DFT results

At the HISS level, clinopyroxene MgGeO3 shows a calculated largest energy gap near the Fermi level of 5.921 eV and a calculated HOMO-LUMO energy gap ΔEHL of 5.921 eV. Measurements on MgGeO3 (Pbca) find an optical gap of 5.68 eV (polycrystal, 295 K, diffuse reflectance). At the SCAN+rVV10 level, wurtz-stannite Ag2CdSiS4 shows a calculated largest energy gap near the Fermi level of 1.413 eV and a calculated HOMO-LUMO energy gap ΔEHL of 1.413 eV. In the lab, it shows a band gap of 2.56 eV (powder, diffuse reflectance). According to hybrid DFT (HSE06), N substituting for O (next to 4 Gd) in Gd2Zr2O7 (Fd-3m) (1 in 28) (remark: doubtful) has a calculated largest energy gap near the Fermi level of 3.186 eV, a calculated HOMO-LUMO energy gap ΔEHL of 0.000 eV, a total spin moment per cell of 55 μ_B and a largest local magnetic moment (spin contribution) of 6.843 μ_B. At the rMS-RPBEl level, TiIrZnGa (F-43m) shows a calculated largest energy gap near the Fermi level of 0.326 eV and a calculated HOMO-LUMO energy gap ΔEHL of 0.326 eV. According to DD-RSH-CAM, Ga substituting for V in scheelite-type ScVO4 (I41/a) (1 in 8) has a calculated largest energy gap near the Fermi level of 2.695 eV, a calculated HOMO-LUMO energy gap ΔEHL of 0.000 eV, a total spin moment per cell of 2 μ_B and a largest local magnetic moment (spin contribution) of 0.442 μ_B. Experimentally, undoped ScVO4 (I41/amd) has an optical gap of 3.49 eV (77 K, lowest band of the luminescence excitation spectrum). According to HSE12, YC3O6H3 (R3m) has a calculated largest energy gap near the Fermi level of 6.425 eV and a calculated HOMO-LUMO energy gap ΔEHL of 6.425 eV. According to TASK, Al8PAs5Sb2 (Cm) has a calculated largest energy gap near the Fermi level of 1.280 eV and a calculated HOMO-LUMO energy gap ΔEHL of 1.280 eV. According to GAM, Sr2CoZnO2Se2 (Cm) (remark: doubtful) has a calculated largest energy gap near the Fermi level of 0.617 eV. At the DFT (r2SCAN) level, Ga_{Al} in SrAl2P2 (P63/mmc) (substituted fraction x = 1/12) (remark: doubtful) shows a calculated largest energy gap near the Fermi level of 0.326 eV. At the DFT (LDA) level, Ga8TeSe5S2 (P3m1) shows a calculated largest energy gap near the Fermi level of 0.359 eV and a calculated HOMO-LUMO energy gap ΔEHL of 0.359 eV. According to GW (G0W0@PBE), Hg_{Zn} (site 3 of 4) in ordered ZnS0.875Se0.125 (P-4m2) (12.5% Hg substitution) has a calculated largest energy gap near the Fermi level of 2.131 eV and a calculated HOMO-LUMO energy gap ΔEHL of 2.131 eV. According to HSE12s+SOC, ordered chalcopyrite ZnSnP2 has a calculated largest energy gap near the Fermi level of 1.750 eV and a calculated HOMO-LUMO energy gap ΔEHL of 1.750 eV. Experimentally, ZnSnP2 (I-42d) has a band gap of 1.66 eV. At the hybrid DFT (HSE06) level, Cu2CdSnS2Se2 (Fmm2) (remark: doubtful) shows a calculated largest energy gap near the Fermi level of 0.940 eV. At the DFT (PBEsol) level, Br_{I} (5-fold site) in K2PtI6 (P4/mnc) (substituted fraction x = 1/24) shows a calculated largest energy gap near the Fermi level of 0.824 eV and a calculated HOMO-LUMO energy gap ΔEHL of 0.824 eV. As measured, undoped K2PtI6 (P4/mnc) has a band gap of 1.36 eV (powder). According to HISS+SOC, a neutral Sn-on-Ge antisite in SnGe4SiN8 (F-43m) (28-atom cell) has a calculated largest energy gap near the Fermi level of 3.646 eV and a calculated HOMO-LUMO energy gap ΔEHL of 3.646 eV. According to MS1, Si_{Ti}[0] in TiSi4C5 (Imm2) (50-site supercell) has a calculated largest energy gap near the Fermi level of 1.722 eV and a calculated HOMO-LUMO energy gap ΔEHL of 1.722 eV. At the hybrid DFT (HSE06) level, SrSi2-type BaSi2 shows a calculated largest energy gap near the Fermi level of 0.364 eV and a calculated HOMO-LUMO energy gap ΔEHL of 0.364 eV. As measured, BaSi2 (phase not stated) has a band gap of 1.3 eV (approximate value). At the r2SCAN+D3(BJ) level, Sn_{Ta} in monoclinic LaTaO4 (substituted fraction x = 1/4) shows a calculated largest energy gap near the Fermi level of 4.136 eV and a calculated HOMO-LUMO energy gap ΔEHL of 0.000 eV. According to DFT (r2SCAN), S_{Te} (next to 2 Cd and 2 Hg) in ordered Cd0.625Hg0.375Te (P-4) (12.5% S substitution) has a calculated largest energy gap near the Fermi level of 0.485 eV and a calculated HOMO-LUMO energy gap ΔEHL of 0.485 eV. According to hybrid DFT (HSE06), Ag_{Rb}[0] in RbLiAg2Br4 (I222) (32-site supercell) has a calculated largest energy gap near the Fermi level of 2.676 eV and a calculated HOMO-LUMO energy gap ΔEHL of 2.676 eV. At the r2SCAN+rVV10 level, Ag_{Si} (site 1 of 2) in alpha-Si3N4 (P31c) (substituted fraction x = 1/24) shows a calculated largest energy gap near the Fermi level of 3.693 eV and a calculated HOMO-LUMO energy gap ΔEHL of 0.521 eV. In the lab, undoped Si3N4 (P31c) shows an optical gap of 5.6 eV (powder, diffuse reflectance edge). At the DFT (LDA) level, In_{Cd} (site 3 of 4) in MgCd4Zn3S8 (Pm) (substituted fraction x = 1/8) shows a calculated largest energy gap near the Fermi level of 0.887 eV and a calculated HOMO-LUMO energy gap ΔEHL of 0.000 eV. According to DFT (r2SCAN), Hg_{Al} in Sc3InAl2N6 (Pmmm) (substituted fraction x = 1/8) (remark: doubtful: the moment doesn't fit the electron count, so bands are partly filled on this k-mesh) has a calculated largest energy gap near the Fermi level of 0.996 eV and a calculated HOMO-LUMO energy gap ΔEHL of 0.000 eV. At the hybrid DFT (HSE06) level, P_{O} (site 3 of 3) in Sr3MoO6 (P21/c) (substituted fraction x = 1/24) shows a calculated largest energy gap near the Fermi level of 1.468 eV, a calculated HOMO-LUMO energy gap ΔEHL of 1.468 eV, a total spin moment per cell of 1 μ_B and a largest local magnetic moment (spin contribution) of 0.564 μ_B.